* magnesium metasilicate in C2/m, #12: GGA-PBEsol (remark: without LO-TO splitting) highest optical phonon frequency at Γ 992 1/cm [measured: MgSiO3 (R-3): highest zone-centre phonon = 802 cm⁻¹ (powder, 293 K, Raman spectroscopy)]
* ordered Ta₀.₅Nb₀.₅C in P6̄m2, #187: GGA-PBEsol (remark: without LO-TO splitting) highest optical phonon frequency at Γ 696 1/cm
* ErTlSeTe in R3m, #160: MACE-MPA-0 (machine-learned potential) (remark: without LO-TO splitting) highest optical phonon frequency at Γ 137 1/cm
* NbNiSi in P4₂/mmc, #131: MACE-MPA-0 (machine-learned potential) (remark: without LO-TO splitting) highest optical phonon frequency at Γ 245 1/cm